Computed values

Task: estimate the DFT-LDA result for Li₂CaY₃S₆ (C2/m).
Answer: near-Fermi-level density of states (DOS, window half-width ≈ 0.4 eV) 0.231 states/eV per atom

Q: What does SevenNet-0+D3(BJ) (machine-learned potential) give for Cs₂CdSe₂ (Ibam)?
A: The atomic volume is 38 A^3/atom.

Q: What does EV93 give for TiAg (Pm3̄m) (on the lattice of TiCo)?
A: The calculated energy band gap is 0.0 eV.

Task: estimate the GFN1-xTB (tight binding) result for GeSi₁₃ (Cm) (at 0.5 GPa).
Answer: hole eff. mass (directional harmonic avg.) 0.286 m₀

Q: What does rSCAN give for BaFeSeO₆ (P312) (remark: doubtful)?
A: The average electron effective mass is 5.49 m₀.

Q: What does v2-sregTM give for FeRhNi2 (P4/mmm)?
A: The net magnetic moment μ is 1.3 Bohr magnetons per atom.

Q: What does r2SCAN meta-GGA give for Sc3Al (Pm-3m)?
A: The bulk elastic modulus is 65 GPa.

Task: estimate the HSE06+BSE result for LaPtSbO₆ (P312) (remark: doubtful).
Answer: ground-state direct-exciton binding energy 1.831 eV

Q: What does DFT (PBEsol) give for LaZnGa (P6₃/mmc)?
A: The atomic volume is 22 A^3/atom.

Task: estimate the r2SCAN meta-GGA result for Cr₂B₃ (Cmcm) (+1.2% shear strain between [100] and [001]).
Answer: average nearest-neighbour interatomic distance 1.904 Å, minimum first-shell distance around B 1.700 Å and largest B–ligand distance in the first coordination shell 1.763 Å

Task: estimate the MACE-MPA-0 (machine-learned potential) result for Ga₂B₄AsSb₅ (Pmm2).
Answer: G_VRH 37.43 GPa, Hill-averaged Young's modulus 98.44 GPa, polycrystalline Poisson's ratio ν (Hill average) 0.315, Vickers hardness (empirical model) 5.652 GPa, polycrystalline longitudinal elastic wave velocity v_l 4.888 km/s and v_t (polycrystal) 2.540 km/s

Task: estimate the r²SCAN+D4+SOC result for hexachlorobenzene (C₆Cl₆).
Answer: average electron effective mass 0.82 m₀

Q: What does MEAM (force field) give for Mn13Co2 (C2/m) (at 7.5 GPa)?
A: The atomic volume is 12 A^3/atom.

Task: estimate the r²SCAN+rVV10 result for Sr₂Ca₂Bi₂Se (I4/mmm) (at 4 GPa).
Answer: atomic volume 32 A^3/atom

Q: What does r2SCAN meta-GGA give for Ti₃Ga (I4/mmm) (+1% biaxial strain in the (001) plane)?
A: The lattice parameter a is 3.938 Å, the c-axis lattice parameter is 8.472 Å, the mass density is 5.392 g/cc, the average nearest-neighbour interatomic distance is 2.785 Å, the minimum first-shell distance around Ti is 2.785 Å and the largest Ti–ligand distance in the first coordination shell is 2.892 Å.

Q: What does DFT-LDA give for Ca₈Co (Fm3̄m)?
A: The atomic volume is 34 A^3/atom.

Q: What does DFT (PBEsol) give for La₂AlGaO₆ (R3̄)?
A: The atomic volume is 11 A^3/atom.

Q: What does r2SCAN meta-GGA give for In₇NAs₆ (R3m)?
A: The atomic volume is 27 A^3/atom.

Q: What does HSE06 hybrid DFT give for As₂SnTeSe₄ (P1)?
A: The calculated energy band gap is 1.4 eV.

Task: estimate the r2SCAN meta-GGA result for InGa₄P₂Bi₃ (Imm2).
Answer: near-Fermi-level density of states (DOS, window half-width ≈ 0.2 eV) 0.082 states/eV per atom

Task: estimate the HSE06 hybrid DFT result for Sr₂CdZnO₂S₂ (P3m1).
Answer: calculated energy band gap 3.3 eV

Task: estimate the MACE-MPA-0 (machine-learned potential) result for CrMnAl (I4mm).
Answer: lowest zone-center optical phonon frequency (negative if imaginary) 193.7 cm⁻¹

Task: estimate the rev-vdW-DF2 result for C8H6O4 (P-1) (at 4 GPa).
Answer: atomic volume 8 A^3/atom
As measured, C8H6O4 (P-1) at ambient pressure has a volume of 9.85 Å³/atom (298 K, diffraction).

Task: estimate the DFT-LDA result for Hf₃B₂ (P4/mbm) (remark: doubtful: it includes the strain energy of another functional's geometry).
Answer: formation energy from the elements -0.5 eV/atom